crystal	space group	system	theory	mean atomic volume [A^3/atom]	expt.
PbGe3SSe3	Cm	-0.75% [010] uniaxial strain	r2SCAN	24.8	-
Ba5Se2S2Te	Immm	-	PBEsol	35.1	-
thallium antimony ditelluride	R3m	-	HSE06	34.3	TlSbTe2 (R-3m): volume = 32.93 Å³/atom (diffraction)
ZrNbSTe3	P3m1	-	r2SCAN+rVV10	26.7	-
PbAlZn4Y4	P4/m	ε_biax = -0.8% in the (100) plane	r2SCAN	22.1	-
B2 ZrPt	-	-	PBEsol	18.2	volume = 18.13 Å³/atom (diffraction)
Al3Y9SO2	P-3m1	-0.75% [0001] uniaxial strain	PBEsol	22.1	-
Ni3MnFe	Imm2	-	PET-OMat-S (machine-learned potential)	11.5	-